Simulation summary

Task: estimate the a Pourbaix diagram (r²SCAN, with tabulated energies of ions and oxides) result for ZnRh2O4 (Fd-3m) (pH: 7).
Answer: driving force to decompose in water at pH 7 and 1.23 V 0.15 eV per atom, share of its atoms other than O and H that dissolve or leave as gas at pH 7 and 1.23 V 33 % and volume of the solids with oxygen that it turns into at pH 7 and 1.23 V, over its own 0.8